Calculated properties

Calculations on Mg1 S3 Sr2 [P-3m1] with vdW-DF-C09 yield a V/N of 24 A^3/atom.

With HSE06, we obtain for Pb5 Si2 Sn1 [I-4] a V/N of 34 A^3/atom.

Calculations on Bi1 Cu1 S2 [I-42d] with PET-OMAD-S+D3(BJ) (machine-learned potential) yield a V/N of 23 A^3/atom. In the lab, Bi1 Cu1 S2 (Pnma) shows a volume of 21.85 Å³/atom (diffraction).

With r²SCAN, we obtain for Cu1 O1 Pd1 Sb1 [P4/nmm] a V/N of 18 A^3/atom.